Calculated properties

Formula	Symmetry	Case	experimental value	Functional	Remark	Result
monoclinic ZrO2 (010) surface	-	10.5-Å-thick slab	-	vdW-DF-cx	-	VBM depth below vacuum 3.48 eV
lithium platinum palladium boride (Li4Pt3Pd3B2)	P21, No. 4	neutral Li antisite on the Pt site (site 1 of 3), 24-site supercell	-	PBEsol	-	average outward displacement of the defect's nearest neighbors 0.220 angstrom; largest displacement magnitude among host-lattice atoms 0.281 angstrom
Sc3C2F	P-3m1	(11-20) surface, 9.9 Å film	-	HSE06	-	calculated Eg (direct) 1.304 eV
rutile HfO2	P42/mnm, No. 136	-	HfO2 (P21/c): volume = 11.53 Å³/atom (diffraction)	r²SCAN+rVV10	-	average volume per atom 12.5 Å3/atom
MoSeTe	R3m	sheet, 1 layer	-	SevenNet-0+D3(BJ) (machine-learned potential)	-	cleaving energy 0.55 J m-2
Fe2CoPt2Mn2Ni	C2/m	-	-	MACE-MPA-0 (machine-learned potential)	-	B0 173 GPa
CuSi2P3 (11-20) surface	P3m1, No. 156	7.5-Å-thick slab	-	RPBE+D3	-	calculated electronic band gap 0.00 eV
ScAlCl6	R-3	Hg substituting for Al, 1 in 4	-	PBEsol	doubtful: it includes the strain energy of another functional's geometry	energy of substitution 5.00 eV
In5GaSb5As	Cm, No. 8	-	-	SevenNet-l3i5+D3(BJ) (machine-learned potential)	-	average volume per atom 32.8 Å3/atom
molybdenum carbide (MoC)	P63/mmc, No. 194	(10-10) slab, 10.0-Å-thick slab	-	PBEsol	-	average nearest-neighbor distance ⟨dNN⟩ 2.133 angstrom; height difference between the highest and lowest nuclei in the film 8.613 angstrom; shortest interatomic distance d_min 2.072 angstrom
MgZnO2	P3m1	(11-20) surface, 4.9 Å film	-	PBE	-	surface formation energy 1.13 J m-2
Ni3Ga2Sb2	C2/m	(110) surface, 10.9 Å film	-	PBE	-	surface formation energy 0.98 J m-2
intermetallic Au2In3Sn	R-3m, No. 166	Cd-on-Au substitution (next to 5 In and 3 Sn), with 25% cadmium	-	PBE	-	electronic density of states near the Fermi level (within about 0.4 eV) 0.365 states/eV per atom
zinc selenide (ZnSe)	P4/nmm, No. 129	-	ZnSe (F-43m): band gap = 2.82 eV	LDA	-	calculated Eg (direct) 1.370 eV
lead oxide (PbO)	P4/nmm, No. 129	two-dimensional crystal, 2-layer	-	LDA	-	VBM depth below vacuum 4.66 eV
wurtzite GaSb (11-20) surface	-	8.6-Å-thick slab	-	PBEsol	-	average nearest-neighbor distance ⟨dNN⟩ 2.626 angstrom; height difference between the highest and lowest nuclei in the film 6.963 angstrom; shortest interatomic distance d_min 2.609 angstrom
graphite (C)	P63/mmc, No. 194	neutral H interstitial, 36-site supercell	-	rVV10	-	largest displacement magnitude among host-lattice atoms 0.282 angstrom
Na3LiTa2Nb2O12	Cm, No. 8	-	-	PBE	doubtful	mh* (harmonic average over directions) 5.186 m_e
Pd2TeSe3	Pc, No. 7	neutral Se antisite on the Te site, 24-atom supercell, elemental reference states	-	MACE-MPA-0 (machine-learned potential)	doubtful: it includes the strain energy of another functional's geometry	energy of formation 0.04 eV
indium gallium aluminum nitride (InGaAlN3)	P3m1, No. 156	(11-20) slab, 6.5-Å-thick slab	-	HSE06@PBE	-	calculated electronic band gap 2.17 eV
MoSSe	Cm, No. 8	-	MoSSe (P3m1): optical gap = 1.78 eV (film, 1 layer, 0 K, photoluminescence of the neutral exciton)	GFN1-xTB (tight binding)	doubtful: it relaxed to a cell whose proportions differ from the given one's by over 8%	calculated widest band gap in the vicinity of the Fermi level 0.802 eV; calculated HOMO-LUMO gap 0.802 eV
indium aluminum arsenide (In2AlAs3)	I-4m2, No. 119	(100) slab, 4.2-Å-thick slab	-	HSE06@PBE	-	calculated electronic band gap 2.15 eV
α-Ga2O3 (0001) surface	R-3c, No. 167	6.7-Å-thick slab	bulk Ga2O3 (α, corundum, R-3c): band gap = 5.1 eV	HSE06@PBE	-	calculated electronic band gap 4.87 eV
vacancy-ordered double perovskite Cs2WCl6 (111) surface	-	12.2-Å-thick slab	-	PBE	doubtful: the average over energy may be far from the value at the Fermi level itself, and can even change the other way	electronic density of states near the Fermi level (within about 0.2 eV) 1.524 states/eV per atom